Within DFT-r2SCAN, Ca6Cr2HN6 [R-3] is found to have an EFG Vzz (H) of -0.033 ×10²¹ V/m², a ηQ(H) of 0.38, an absolute value of the nuclear quadrupole coupling constant of hydrogen of 0.0023 MHz and a frequency of the uppermost H NQR line of 0.002 MHz.
Within r2SCAN+rVV10, MgTe [Cmcm] is found to have an electron effective mass me* along the c direction of 0.20 mₑ, a me*[010] of 1.3 mₑ and a conduction-band effective mass along a of 1.6 mₑ.
When FeSn (P6/mmm) is measured, the Debye temperature is 311 K (calorimetric, low-temperature heat capacity). FeSn [C2/m] was studied in DFT-r2SCAN (remark: metallic, and in good metals electrons carry most of the heat), where its Pugh ratio (K/G) equals 1.76, its longitudinal elastic wave velocity (vl) equals 4.32 km/s, its transverse sound velocity equals 2.46 km/s, its average sound speed v_avg equals 2.73 km/s, its Debye characteristic temperature equals 311 K and its glass limit of κ_lat equals 0.75 W/mK.
Rb3PaU2S6 [C2/m] was studied in r2SCAN+rVV10, where its PDOS(EF) of protactinium 6d orbitals per eV per atom of Pa equals 0.24, its PDOS(EF) of protactinium 5f orbitals per eV per atom of Pa equals 2.49, its PDOS(EF) of uranium 6d orbitals per eV per atom of U equals 0.54, its PDOS(EF) of uranium 5f orbitals per eV per atom of U equals 0.39 and its PDOS(EF) of sulfur 3p orbitals per eV per atom of S equals 0.040.
Within DFT-HSE06, Ba2BiTe [Cmcm] is found to have a largest unsigned sphere-projected magnetic moment among bismuth sites of 0.40 μ_B.
C14H16B2FeO4 [C2/m] was studied in r2SCAN+rVV10, where its average volume of iron atoms by Bader partitioning equals 10.1 Å3, its average volume of hydrogen atoms by Bader partitioning equals 6.1 Å3, its average volume of boron atoms by Bader partitioning equals 2.1 Å3, its average volume of carbon atoms by Bader partitioning equals 10.1 Å3 and its average volume of oxygen atoms by Bader partitioning equals 16.1 Å3.
BLiPt3 [P-62m] was studied in DFT-r2SCAN, where its lightness in the CIE L*a*b* color space equals 79, its a* value equals 2, its CIELAB b* equals -1 and its CIELAB chroma equals 2.
Within r2SCAN+U, As2MnO7Rb [P-1] is found to have an E_above_hull of 0.0 meV/atom and a ρ of 4.08 g cm⁻³.
Within DFT-r2SCAN, Mg16GaAl12 [I-43m] is found to have a formation energy per atom of 0.0 eV per atom.
Br2F4K2V [Fmmm] was studied in r2SCAN+U, where its magnetisation μ0M equals 0.058 T.
AuClF3P [Pnma] was studied in r2SCAN+rVV10 shifted to the HSE06 gap, where its real part of the refractive index for E ∥ a at 589 nm equals 1.92, its refractive index n along [010] at λ = 589 nm equals 1.91 and its refractive index at 589 nm for light polarized along c equals 1.85.
YAu6Sn [C2/m] was studied in DFT-r2SCAN, where its K0 equals 109 GPa.
Within r2SCAN+rVV10, C8H19AlCl2N2 [P21] is found to have a N 2p orbital occupancy per atom of 3.6, a N 2p-band center vs. VBM (occupied states) of -4.62 eV, a H 1s orbital occupancy per atom of 0.6, a H 1s-band center vs. VBM (occupied states) of -5.39 eV, an Al 3p orbital occupancy per atom of 0.9 and an Al 3p-band center vs. VBM (occupied states) of -4.02 eV.
Se4SiZn2 [I-42m] was studied in DFT-HSE06, where its calculated E_gap equals 3.1 eV.
Within r2SCAN+rVV10, Al4HgMnSe8 [P-4] is found to have an electron DOS effective mass of 0.24 mₑ, a conduction-band effective DOS at 300 K of 3e+18 cm⁻³, a spacing of the two lowest conduction bands in the spin channel of the CBM of 0.69 eV, a hole effective mass mh* of 2.6 mₑ, a density of states effective mass of holes of 3.0 mₑ and a VB effective density of states at 300 K of 1.3e+20 cm⁻³.
Ga2IrRhY2 [Pmc21] was studied in DFT-r2SCAN, where its Y 4d orbital occupancy per atom equals 2.0, its band center ε_4d − EF of occupied Y states equals -2.46 eV, its Rh 4d orbital occupancy per atom equals 8.4, its band center ε_4d − EF of occupied Rh states equals -2.42 eV, its Ir 5d orbital occupancy per atom equals 8.1 and its band center ε_5d − EF of occupied Ir states equals -2.62 eV.